Measurements on unstrained HfTe5 (Cmcm) find a volume of 32.95 Å³/atom (diffraction). With PET-MAD-S 1.6+D3(BJ) (machine-learned potential), we obtain for hafnium pentatelluride in Cmcm, #63 (under uniaxial strain of -3% in the [100] direction) a mean atomic volume of 32.5 Å^3/atom.
In the lab, YTaO4 (P2/c) shows a volume of 12.25 Å³/atom (diffraction). With SevenNet-l3i5 (machine-learned potential), we obtain for yttrium tantalate in Cmc21, #36 a mean atomic volume of 13.6 Å^3/atom.